Computed values

Calculations on Hg5 Se2 Te3 (I-4m2, No. 119) with AM05+U yield an average volume per atom of 32.7 Å³/atom.

With HSE06@PBE, we obtain for the rubidium magnesium zinc fluoride Rb2MgZnF6 (P4/mmm, No. 123) (+0.75% equibiaxial strain in (001)) a calculated lowest direct bandgap of 8.157 eV.

Experiment gives unstrained SnSe2 (P-3m1) a = 3.81, c = 6.14 Å (single crystal). Experiment gives unstrained SnSe2 (trigonal, P-3m1) a density of 6.01 g/cm³. With PBE+D3(BJ), we obtain for 1T-SnSe2 (P-3m1, No. 164) (-3% equibiaxial strain in (0001)) a cell length a of 3.726 Å, a unit cell dimension c of 6.187 Å, a density of 6.174 g/cm3, an average nearest-neighbor distance of 2.700 Å, a minimum distance from Se to its nearest neighbors of 2.700 Å and a distance from Se to its farthest first-shell neighbor of 2.700 Å.

With PBE, we obtain for the strontium hafnium tin oxide Sr2HfSnO6 (C2/m, No. 12) (+2% equibiaxial strain in (001)) a distance from Hf to its farthest first-shell neighbor of 2.104 Å and a perpendicular strain ε⊥ along the (001) normal of -1.376 %.

With PBEsol, we obtain for a two-dimensional crystal of tantalum molybdenum sulfide TaMoS4 a WF of 5.98 eV.

Calculations on Co7 Ge3 Si3 Ti4 (R3m, No. 160) (pressurized to 2 GPa) with LAK yield a density of electronic states g(E) within roughly 0.4 eV on either side of the Fermi level of 0.735 states/eV per atom.

Calculations on the sodium oxide NaO (Immm, No. 71) (-2.4% equibiaxial strain in (010)) with r2SCAN+D3(BJ) yield a CBM effective mass of 0.74 m_e.

Calculations on As1 Ga2 Sb1 (P3m1, No. 156) with PBE (remark: without LO-TO splitting) yield a top zone-centre optical mode of 237 cm⁻¹.

With PBEsol, we obtain for the lithium iron oxide Li2FeO3 (C2/m, No. 12) (-1% equibiaxial strain in (001)) a cell length a of 4.814 Å, a b lattice parameter of 8.331 Å, a unit cell dimension c of 4.967 Å, a density of 4.153 g/cm3, an average nearest-neighbor distance of 1.917 Å and a minimum distance from Li to its nearest neighbors of 1.975 Å.

Calculations on K2Na3Cl5 (I4/mmm) with PBEsol yield a cell length a of 4.204 Å, a unit cell dimension c of 29.11 Å, a density of 2.094 g/cm3 and an average nearest-neighbor distance of 2.812 Å.

Calculations on calcite-type SrCO3 (R-3c, No. 167) (uniaxial strain ∥ [1-100]: +3%, transverse dimensions constant) with r2SCAN yield a CBM effective mass of 0.65 m_e.

As measured, LaNbO4 (monoclinic fergusonite, C2/c) has a band gap of 4.35 eV (powder, UV-vis diffuse reflectance). With PBEsol, we obtain for LaNbO4 (P-4m2) a calculated energy gap of 1.36 eV.